Computed values

* Hf$_{2}$ZrS$_{5}$Se (#156), -0.75% biaxial strain in the (0001) plane: r2SCAN+D3(BJ) cell volume per atom 22.6 Å³/atom
* wurtzite InP (P63mc), +4.5% shear strain between [11-20] and [1-100]: PBE+D3(BJ)+SOC computed E$_{g}$ 0.37 eV; vs experiment: InP (P63mc): band gap = 1.42 eV (nanostructure, 300 K, photoluminescence)
* ZrSi$_{2}$O$_{6}$ (#21), -3% biaxial strain in the (100) plane: DFT (LDA) (remark: doubtful) hole eff. mass (directional harmonic avg.) 2.321 m₀
* ordered Cd$_{0.5}$Zn$_{0.5}$S$_{0.5}$Se$_{0.5}$ (#156), on the lattice of HgZnSSe: MACE-MPA-0 (machine-learned potential) lowest q = 0 optical phonon frequency ν$_{opt}$ (minus sign if imaginary) 46.29 cm⁻¹
* Ca$_{2}$CoAsO$_{6}$ (#12): DFT-r2SCAN largest atomic spin magnetic moment 2.980 Bohr magnetons
* In$_{2}$Ga$_{2}$NAs$_{3}$ (#6): PET-OMat-S (machine-learned potential) G$_{VRH}$ 31.46 GPa, E$_{Hill}$ 80.50 GPa, Poisson's ratio (Hill) 0.280, H$_{V}$ (empirical estimate) 4.750 GPa, polycrystalline longitudinal sound velocity 4.317 km/s, isotropic aggregate V$_{S}$ 2.388 km/s
* beta-Fe$_{2}$PO$_{5}$, at 10 GPa: DFT-r2SCAN N(E) within ~0.4 eV of E$_{F}$ 0.140 states/eV per atom, largest atomic spin magnetic moment 3.879 Bohr magnetons; vs experiment: Fe2PO5 (Pnma) at ambient pressure: ordered moment = 4.22 μB (for Fe, the larger of two iron sites, at 12.1 K)
* VSn2S3Se3 (P3m1), -3.6% uniaxial strain along [1-100]: PBE+D3(BJ) N(E) within ~0.2 eV of E$_{F}$ 0.211 states/eV per atom, spin polarization P close to the Fermi level 69.88 %, largest atomic spin magnetic moment 1.219 Bohr magnetons, strain energy E$_{s}$ 9.419 meV atom⁻¹, stress along the uniaxial loading direction (positive for tension) -3.802 GPa
* In2GaAlO6 (Cm): DFT-PBEsol a-axis length 12.28 Å, b lattice parameter 3.194 Å, cell parameter along the c axis 5.943 Å, crystal density 6.062 g cm⁻³, average nearest-neighbor distance 1.914 Å, lattice angle β of the conventional cell 96.93 degrees
* η2-AlCu: revTPSS N(E) within ~0.2 eV of E$_{F}$ 0.209 states/eV per atom
* Li2VCrO4 (C2/m), +1.5% uniaxial strain along [001]: DFT-PBE a-axis length 9.903 Å, b lattice parameter 2.896 Å, cell parameter along the c axis 5.044 Å, crystal density 4.206 g cm⁻³, average nearest-neighbor distance 2.035 Å, shortest O–neighbor distance in the first coordination shell 2.005 Å
* Li$_{4}$TaFe$_{3}$O$_{8}$ (#3): PBE+U largest atomic spin magnetic moment 4.270 Bohr magnetons